With HSE06, we obtain for Mg3Zn3Se4Te2 (space group P3m1) (on the lattice of Mg3Cd3Se4Te2) a mean electron mass of 0.15 electron masses.

With r2SCAN, we obtain for Pb3Se4 (space group C2/m) (on the lattice of Sn3Se4) a density of states within about 0.2 eV of the Fermi level of 0.439 states/eV per atom.

With PET-MAD-S 1.6 (machine-learned potential), we obtain for Tl2LiGaF6 (space group Fm-3m) a bulk modulus of 49 GPa.

Calculations on AuCu2GeTe4 (space group I-42m) (+1% biaxial strain in the (001) plane) with PBEsol yield a volume of 27.0 Å³ per atom.

Calculations on C48H20Cl4 (space group P-1) (at 2 GPa) with rVV10 yield a volume of 9.3 Å³ per atom. Measurements on C48H20Cl4 (P-1) at ambient pressure find a volume of 10.75 Å³/atom (200 K, diffraction).

Calculations on Cu4Ge2TeSSe4 (space group Cm) (-3% biaxial strain in the (010) plane, other dimensions held) with r2SCAN yield a calculated smallest direct gap of 0.262 eV.

With HSE06, we obtain for MgBeZn2Se4 (space group I-42m) an energy of formation of -1.01 eV per atom.

With HSE06, we obtain for Sr2Rh4CuSb3 (space group P-4m2) a density of states within about 0.2 eV of the Fermi level of 0.430 states/eV per atom.

Calculations on Ca3YNP2 (space group Immm) (-0.75% uniaxial strain along [001]) with PBEsol yield a hole mass (harmonic mean over directions) of 0.251 m_e, an energy relative to the unstrained cell of 0.568 meV/atom and a uniaxial stress, positive in tension of -1.048 GPa.

Calculations on CoPt2Pd (space group P4/mmm) with WC yield a net moment of 0.72 μB per atom.

With r2SCAN, we obtain for Cu2ZnSnS4 (space group Ama2) a longest distance from S to its first shell of neighbours of 2.526 Å.

With r2SCAN+D3(BJ), we obtain for C8H7SbS2 (space group P21) a volume of 13.3 Å³ per atom.